Calculated properties

GeSi$_2$N$_4$ [Cc]; r²SCAN; ΔH$_f$ -0.90 eV/atom
ZnGe$_3$As$_2$ [I$\bar{4}$m2]; HSE06; magnetic moment 0.00 μ_B/atom
YbNiC$_2$ [Amm2]; GGA-PBEsol; ΔH$_f$ -0.29 eV/atom
ZnFeO(PO$_4$) [Cc]; PBEsol+DMFT at 600 K with no U on the anions; DMFT absorption onset (α = 5 μm⁻¹) in the insulating state 4.6 eV; optical absorption coefficient α at λ = 633 nm (DMFT) 0.0 per μm; DMFT reflectance at 633 nm 9 %; energy gap of the paramagnetic state in the DFT+DMFT calculation of optical properties 2.1 eV; solar absorptance α$_s$ of a 200 nm thick film (DMFT) 2 %
Sb2TeO8 [P21/c], wavelength: 266, thickness: 1200, diameter: 40, bias: 3, gap: HSE06, bands: semilocal; AMSET (on r2SCAN's bands); electron mobility in the photodiode 146.5 cm² V⁻¹ s⁻¹; mobility μ$_p$ of holes in the photodiode material 5.0 cm² V⁻¹ s⁻¹
TlCu$_2$AsS$_4$ [Ama2]; HSE06; calculated bandgap energy 2.05 eV
LiCd [P$\bar{6}$m2]; r²SCAN; volume 19.3 A^3/atom
LiIrTe [P6$_3$/mmc]; r2SCAN+rVV10; volume 16.1 A^3/atom
TiVO$_4$ [P$\bar{4}$2$_1$m]; r2SCAN+U; ΔH$_f$ -2.86 eV/atom
Lu$_2$AsTe [P6$_3$/mmc]; r2SCAN+rVV10; bulk modulus K 82 GPa
ZrF4·3H2O [P-1]; r2SCAN+rVV10; volume 8.9 A^3/atom [observed: volume = 9.37 Å³/atom (diffraction)]
RbKGa2O4 [Pbca]; r2SCAN+rVV10; ΔH$_f$ -2.06 eV/atom
LaMnBiO [P4/nmm], temperature: 300; Boltzmann equation in r2SCAN; mode-averaged phonon linewidth normalized by frequency at room temperature with the r2SCAN meta-GGA 1.8 %; ratio of coherence conductivity κ$_c$ to total lattice thermal conductivity κ$_L$ at room temperature (BTE with the r2SCAN functional) 2.00 %
AcScO$_3$ [R$\bar{3}$c]; HSE06; calculated bandgap energy 5.76 eV
Cd$_2$GeTe$_2$Se [R3m]; r2SCAN+rVV10; ρ 5.83 g/cm^3; energy relative to competing phases 52 meV atom⁻¹; E$_{coh}$ per atom 2.79 eV/atom
Rb$_{12}$WO$_6$ [R$\bar{3}$]; r²SCAN; ρ 2.59 g/cm^3; energy relative to competing phases 59 meV atom⁻¹; E$_{coh}$ per atom 3.00 eV/atom; total DOS at the Fermi energy 0.35 per eV per atom